Computed values

[PBE+D3(BJ)] ordered WSe1.75Te0.25 (#156), -1.2% (0001) biaxial strain: atomic volume = 20.0 Å³ per atom
[PBEsol] TiNbO4 (#123), +1.6% axial strain in the [001] direction: atomic volume = 9.7 Å³ per atom
[PBEsol] ordered InP0.5Sb0.5 (#160): atomic volume = 30.5 Å³ per atom
[PBEsol] copper iron selenide (#111), +3% (001) biaxial strain: atomic volume = 19.7 Å³ per atom [measured: unstrained CuFeSe2 (P-42c): volume 21.12 Å³/atom (diffraction)]
[PBE] ordered In0.5Ga0.5As0.5Sb0.5 (#160): atomic volume = 30.1 Å³ per atom
[PBEsol] Al10RuTi5 (#99): atomic volume = 15.3 Å³ per atom
[MACE-MPA-0 (machine-learned potential)] Ga8CoY2 (#123), +2% axial strain in the [001] direction: atomic volume = 18.5 Å³ per atom
[PET-OMat-S (machine-learned potential)] Ga2RuLi (#225): atomic volume = 14.0 Å³ per atom [measured: volume 14.03 Å³/atom (diffraction)]
[PBEsol] Zr2HfO6 (I4/mmm), at 6 GPa: atomic volume = 10.5 Å³ per atom
[PBEsol] ScAl3N4 (P3m1), at 8 GPa: atomic volume = 10.9 Å³ per atom
[GFN1-xTB (tight binding)] PbSi3C2Ge2 (#156): atomic volume = 17.3 Å³ per atom
[PET-OMat-S (machine-learned potential)] NiAs-type PtSb: atomic volume = 21.4 Å³ per atom [measured: volume 20.10 Å³/atom (diffraction)]